DFT results

AFQMC predicts that ZnTe (No. 216) (at 6 GPa) has a bulk modulus of 78 GPa. Experimentally, ZnTe (cubic ZnS type, F-43m) at ambient pressure has a bulk modulus of 51 GPa (mean cation polyhedral modulus, equals crystal's by symmetry).
LDA gives Mg2ZnAs2 (No. 156) (-0.75% biaxial strain in the (0001) plane) a cell volume per atom of 19.2 Å3/atom.
HSE06 gives KRbMg3GeP4 (No. 3) (+1.2% uniaxial strain along [001]) a longest P bond length in the first coordination shell of 2.673 Å and an average Poisson strain of -0.304 %.
CHGNet 0.3.0 (machine-learned potential) predicts that SbScO3 (No. 160) has a bulk modulus of 38 GPa.
PBEsol gives ordered Ta0.75Nb0.25CoGe (No. 215) (+1% uniaxial strain along [110]) a lowest optical-branch frequency at the BZ center (negative for an imaginary mode) of 119.5 1/cm.
BLYP predicts that hcp Ag (P63/mmc) has a cell volume per atom of 19.5 Å3/atom. Measurements on it find a volume of 17.81 Å³/atom (diffraction).
PBEsol gives BaIn2TeSe3 (No. 5) a low-frequency dielectric constant of 12.7.
r2SCAN predicts that Rb2SnCl6 (No. 148) has a cell volume per atom of 29.3 Å3/atom. As measured, Rb2SnCl6 (Fm-3m) has a volume of 28.94 Å³/atom (diffraction).
SCAN+rVV10 predicts that Rb2NbMnF6 (No. 225) has a cell volume per atom of 15.7 Å3/atom.
HSE06 gives Ag6AsPS8 (No. 6) a shortest S–neighbor distance in the first coordination shell of 2.048 Å and a longest S bond length in the first coordination shell of 2.596 Å.
DSH gives BeGeN2 (I-42d) (+1.6% biaxial strain in the (100) plane) a calculated E_g (direct) of 5.093 eV. As measured, unstrained BeGeN2 (Pmc21) has a band gap of 4.9 eV (powder, diffuse reflectance).
LDA (VWN) predicts that MnTeF (No. 156) (on the lattice of MnSeF) has a calculated bandgap energy of 0.00 eV.
r2SCAN gives ordered Al0.5In0.5P (No. 8) a formation energy per atom of -0.54 eV per atom.
PET-OMAD-S+D3(BJ) (machine-learned potential) gives In6TeS5 (No. 8) a cell volume per atom of 26.3 Å3/atom.
rVV10 gives Cd2MnI5Cl (No. 8) (+3% uniaxial strain along [100], other dimensions held) a net magnetization of 0.56 Bohr magnetons per atom.
EAM (force field) gives NiPt (No. 166) (+1.5% biaxial strain in the (10-10) plane) a cell volume per atom of 12.8 Å3/atom.